First-principles data

Formula, Space group, Case, Theory, Remark, Result, experiment
Cd7Se6Te, R3m, -, r2SCAN+D3(BJ)-ATM, -, theoretical largest Eg near the Fermi energy 0.406 eV; theoretical HOMO-LUMO gap 0.406 eV, -
Ca3Hf4O12Sr, Pm, "sulfur atom occupying an oxygen lattice site (S_O) (site 4 of 8), sublattice concentration 1/24", optB88-vdW, -, theoretical largest Eg near the Fermi energy 3.879 eV; theoretical HOMO-LUMO gap 3.879 eV, -
3C-aluminum nitride, -, "tellurium atom occupying an aluminum lattice site (Te_Al), sublattice concentration 1/27", r²SCAN, "doubtful: the moment doesn't fit the electron count, so bands are partly filled on this k-mesh", theoretical largest Eg near the Fermi energy 1.789 eV; theoretical HOMO-LUMO gap 0.000 eV, "undoped AlN (zincblende, F-43m): band gap = 5.34 eV"
ordered GaSe0.5S0.5, R3m, "neutral sulfur vacancy (V_S), 28-atom supercell", r2SCAN+D3(BJ), -, theoretical largest Eg near the Fermi energy 0.928 eV; theoretical HOMO-LUMO gap 0.928 eV, -
sodium tetrachlorogallate (NaGaCl4), P212121, "cadmium atom occupying a sodium lattice site (Cd_Na), sublattice concentration 1/4", N12-SX, "doubtful: the run may have ended in a false, metastable or unconverged electronic or spin state", theoretical largest Eg near the Fermi energy 3.748 eV; theoretical HOMO-LUMO gap 0.000 eV; net spin magnetization integrated over the cell 0.000 μB; highest spin magnetic moment among all atomic sites 0.000 μB, -
BiNbO4, P-1, -, vdW-DF-cx, -, theoretical largest Eg near the Fermi energy 2.622 eV; theoretical HOMO-LUMO gap 2.622 eV, "optical gap = 3.36 eV (at an unstated temperature, by diffuse reflectance, on a polycrystal)"
MnRb2Se2, Ibam, -, HSE06, not the ground state, theoretical largest Eg near the Fermi energy 2.541 eV; theoretical HOMO-LUMO gap 2.541 eV; highest spin magnetic moment among all atomic sites 4.526 μB, -
BaMgO8S2, R-3, "vanadium atom occupying a sulfur lattice site, 16.7% V doping", HSE06, -, theoretical largest Eg near the Fermi energy 3.525 eV; theoretical HOMO-LUMO gap 2.072 eV; net spin magnetization integrated over the cell 1 μB; highest spin magnetic moment among all atomic sites 0.739 μB, -